tetragonal MnPt2Ag [P4/mmm, no. 123] by r2SCAN => unsigned on-site spin magnetic moment (Mn, w/ SOC) 3.94 μ_B
Y3MnFe8 [R3m] by r2SCAN => resistivity–mean free path product along the worst axis 20.4 ×10⁻¹⁶ Ω m², spin polarization of the current 58 %
tetragonal YPdAgSi2 [I-4m2, no. 119] by r2SCAN => interband part of Im ε(ω) at a photon energy of 3 eV 10, interband part of Im ε(ω) at a photon energy of 5 eV 8.0
tetragonal Ba2ZnIn3Ga4 [P-4m2, no. 115] by r2SCAN => interband part of Im ε(ω) at a photon energy of 0.5 eV 56, interband part of Im ε(ω) at a photon energy of 0.75 eV 31, interband part of Im ε(ω) at a photon energy of 1 eV 21, interband part of Im ε(ω) at a photon energy of 1.25 eV 20, interband part of Im ε(ω) at a photon energy of 1.5 eV 24, interband part of Im ε(ω) at a photon energy of 2 eV 25
monoclinic Rb2Cu2HgCl6 [C2/m, no. 12] by r²SCAN+rVV10 shifted to the HSE06 gap => calculated absorption onset energy minus bandgap 0.25 eV, photon energy hν at the 10 per micron onset of direct absorption 2.37 eV, optical absorption coefficient for vertical transitions at a wavelength of 589 nm 5.8 per μm, photovoltaic efficiency limit of a 0.5 μm film from direct optical transitions 22.8 %
cubic ScAuZn2 [F-43m, no. 216] by r2SCAN => ε1 at 633 nm -8.0, optical dielectric constant (imaginary part, 633 nm) 12
monoclinic K3Er2TmO6 [C2/m, no. 12] by r2SCAN => VB1–VB2 splitting 0.00 eV
monoclinic La2RhIr [P21/m, no. 11] by r2SCAN => electronic density of states at the Fermi level N(EF) 0.32 per eV per atom
cubic Sr2CaWO6 [Fm-3m, no. 225] by r2SCAN => electron band mass 0.91 m_0
monoclinic CsK2ScF6 [P21/c, no. 14] by r2SCAN => electric field gradient Vzz at Cs -13.5 ×10²¹ V/m², EFG asymmetry parameter η at the Cs site 0.53, absolute value of the nuclear quadrupole coupling constant of cesium 1.12 MHz, highest NQR transition frequency for Cs 0.234 MHz, electric field gradient Vzz at K -1.85 ×10²¹ V/m², EFG asymmetry parameter η at the K site 0.78
orthorhombic SrZr4N6 [Cmcm, no. 63] by r²SCAN shifted to the HSE06 gap => calculated absorption onset energy minus bandgap 0.13 eV, photon energy hν at the 10 per micron onset of direct absorption 2.38 eV, optical absorption coefficient for vertical transitions at a wavelength of 589 nm 4.0 per μm, photovoltaic efficiency limit of a 0.5 μm film from direct optical transitions 28.3 %
tetragonal Zr4CuGa [I422, no. 97] by r2SCAN => average volume per atom 20 Å^3/atom
monoclinic Tl2Ag2ZrSe4 [C2/m, no. 12] by r²SCAN+rVV10 shifted to the HSE06 gap => calculated absorption onset energy minus bandgap 0.22 eV, photon energy hν at the 10 per micron onset of direct absorption 2.11 eV, optical absorption coefficient for vertical transitions at a wavelength of 589 nm 9.8 per μm, photovoltaic efficiency limit of a 0.5 μm film from direct optical transitions 23.6 %
monoclinic Au8Sn2Ge [C2/m, no. 12] by r2SCAN => absorption cross section per unit volume of a small sphere in water from 400 to 700 nm 17 μm²/μm³, absorption cross section per unit volume of a small sphere in water from 700 to 1350 nm 2.8 μm²/μm³
orthorhombic CoPO4 [Pca21, no. 29] by r²SCAN+U => hole effective mass along the c axis 7.6 m_0, hole effective mass along b 19 m_0, a-axis hole effective mass 32 m_0
TbTiGe [I4/mmm] by r2SCAN => interband part of Im ε(ω) at a photon energy of 0.5 eV 25, interband part of Im ε(ω) at a photon energy of 0.75 eV 22, interband part of Im ε(ω) at a photon energy of 1 eV 20, interband part of Im ε(ω) at a photon energy of 1.25 eV 15, interband part of Im ε(ω) at a photon energy of 1.5 eV 18, interband part of Im ε(ω) at a photon energy of 2 eV 19
tetragonal YW2Si2C [P4/mmm, no. 123] by r2SCAN => ε1 at 633 nm 6.8, optical dielectric constant (imaginary part, 633 nm) 23
monoclinic CuCoTe4 [C2/m, no. 12] by r2SCAN => ε1 at 633 nm -7.0, optical dielectric constant (imaginary part, 633 nm) 23
hexagonal LaMg7 [P-6m2, no. 187] by r2SCAN => interband part of Im ε(ω) at a photon energy of 3 eV 6.5, interband part of Im ε(ω) at a photon energy of 5 eV 2.3
trigonal Ti8Au2C3N3 [P-3m1, no. 164] by r2SCAN => calculated fundamental gap including spin–orbit effects 0.00 eV
trigonal La2Au6Sn [P-3m1, no. 164] by r2SCAN => n(La 5d) per atom summed over filled states 2.1, La 5d-band center vs. EF (occupied states) -3.08 eV, n(La 4f) per atom summed over filled states 0.2, La 4f-band center vs. EF (occupied states) -2.51 eV, n(Au 5d) per atom summed over filled states 9.6, Au 5d-band center vs. EF (occupied states) -4.72 eV
rhombohedral K4LaCe3S8 [R-3m, no. 166] by r²SCAN+rVV10 shifted to the HSE06 gap => ordinary refractive index at 589 nm 2.10, refractive index at 589 nm for light polarized along c 1.98
cinnabar-type HgSe [P3221, no. 154] by r²SCAN+rVV10 => bulk modulus B0 26 GPa; vs expt.: HgSe (zinc blende, F-43m): bulk modulus = 51.6 GPa (high-pressure elastic constant measurement)
monoclinic Na2MnSiO4(CO3) [P21/m, no. 11] by r²SCAN+U => n(Mn 3d) per atom summed over filled states 4.8, Mn 3d-band center vs. VBM (occupied states) -3.88 eV, n(Si 3p) per atom summed over filled states 0.9, Si 3p-band center vs. VBM (occupied states) -4.00 eV, n(C 2p) per atom summed over filled states 1.4, C 2p-band center vs. VBM (occupied states) -6.14 eV
YMg5Pd6 [P2/m] by r2SCAN (remark: metallic, and in good metals electrons carry most of the heat) => Pugh ratio (K/G) 4.18, longitudinal elastic wave velocity (vl) 4.33 km/s, transverse elastic wave velocity vt 1.84 km/s, mean sound speed 2.08 km/s, characteristic Debye temperature Θ 242 K, minimum lattice contribution to the thermal conductivity 0.68 W m⁻¹ K⁻¹
monoclinic Pb2Zn3(PO4)2(TeO3)2 [P21/c, no. 14] by r²SCAN shifted to the HSE06 gap => static index of refraction (electronic only) 1.95, optical dielectric constant 3.79, refractive index at 589 nm 1.99, Δn(λ → ∞) 0.079, birefringence Δn at 589 nm 0.088, Abbe no. 32
monoclinic ordered K1.5Na0.5PaSe3 [C2/m, no. 12] by r²SCAN+rVV10 => formation enthalpy -1.6 eV atom⁻¹
tetragonal Sc2Au3 [I4/mmm, no. 139] by r2SCAN => unscreened Drude plasma frequency ħω_p 4.35 eV, minimum Drude plasma frequency over polarization directions 4.01 eV, ħω of the lowest plasmon 11.49 eV, solar absorptance at zero transmittance 49 %, visible light transmittance of a 10 nm film 30 %, hyperbolic window width 0.00 eV
monoclinic Tl2PbHfSe4 [C2/c, no. 15] by r²SCAN+rVV10 => absolute value of the nuclear quadrupole coupling constant of hafnium 121 MHz, highest NQR transition frequency for Hf 23.3 MHz
hexagonal Sc2Fe3Pt [P63/mmc, no. 194] by r2SCAN => minimum Fe–Fe interatomic distance 2.42 Å, Fe–Pt nearest-neighbor distance 2.61 Å, Sc–Pt nearest-neighbor distance 2.94 Å
Cu3ScS3 [R-3] by r2SCAN => formation enthalpy -0.9 eV atom⁻¹
rhombohedral La6CoRu [R-3, no. 148] by r2SCAN => elastic constant C11 50.1 GPa, elastic constant C12 25.0 GPa, elastic constant C13 21.0 GPa, elastic constant C33 65.3 GPa, elastic constant C44 10.0 GPa, elastic constant C14 -1.9 GPa